Li6S2HI (space group C2, #5)
functional: HSEsol
calculated lowest direct band-gap energy E_dir: 4.700 eV

Al6P5As (space group Pm, #6)
functional: PET-OMAD-S (machine-learned potential)
GH: 41.24 GPa
E_VRH: 105.6 GPa

ordered Ge0.25Si0.75 (space group R3m, #160), biaxially strained by +1.5% in the (0001) plane
functional: GFN1-xTB (tight binding)
remark: without LO-TO splitting
highest Γ-point phonon frequency: 418 cm-1
experiment: Ge0.25Si0.75 (diamond-type random alloy, Fd-3m): highest zone-centre phonon = 502 cm⁻¹ (film, 300 K, Raman scattering)

VReS4, ultrathin sheet, strained -1% along both in-plane axes
functional: LDA (VWN)
calculated lowest direct band-gap energy E_dir: 1.402 eV

SbO2 (space group Fm-3m)
functional: DFT-PBEsol
E_form: -1.06 eV atom⁻¹
experiment: Sb2O4 (phase not stated): formation enthalpy = -213 kcal/mol (298 K)

In5GaN5Sb (space group P3m1, #156)
functional: PET-MAD-S 1.6 (machine-learned potential)
remark: without LO-TO splitting
highest Γ-point phonon frequency: 664 cm-1

ordered CsAuI1.5Cl1.5 (space group Fmm2, #42)
functional: DFT (r2SCAN)
calculated energy gap: 0.68 eV

IrMn (space group P4/mmm, #123)
functional: DFT-PBEsol
remark: not the ground state
magnetic moment: 0.52 μB/atom

PbSi4CGe4 (space group R3m, #160)
functional: revTPSS
DOS near EF (about ±0.2 eV): 0.234 states/eV per atom

inverse perovskite LiSrH3
functional: DFT-PBEsol
lattice constant a: 3.755 angstrom
crystallographic density Dx: 3.062 g/cm3
⟨dNN⟩: 2.033 angstrom
experiment: a = 3.833 Å (inverse cubic perovskite, 298 K, XRD), density = 2.877 g/cm³ (perovskite, X-ray powder diffraction)

AgSbSn2O6 (space group R3)
functional: DFT-PBE
crystallographic density Dx: 6.292 g/cm3
⟨dNN⟩: 2.097 angstrom
lattice constant a: 5.560 angstrom
unit cell dimension c: 16.65 angstrom

HfSc3 (space group P-6m2)
functional: DFT (r2SCAN)
E_form: 0.01 eV atom⁻¹

rock-salt PbSe (space group Fm-3m, #225), initial structure: R3m
functional: DFT (LDA)
calculated lowest direct band-gap energy E_dir: 0.222 eV
experiment: smallest direct gap = 0.29 eV (rocksalt, 300 K, direct)

Ca3GeSe4 (space group Pm-3m, #221)
functional: DFT-PBEsol
crystallographic density Dx: 4.309 g/cm3
⟨dNN⟩: 2.905 angstrom
lattice constant a: 5.809 angstrom
average distance from the Ca site to its 6 nearest neighbors: 2.905 angstrom

Na6LiAgS4 (space group C2/m, #12)
functional: DFT-PBE
conduction-band effective mass: 0.35 mₑ

Zn2SeTe (space group Pmn21)
functional: SevenNet-0 (machine-learned potential)
E_form: -0.59 eV atom⁻¹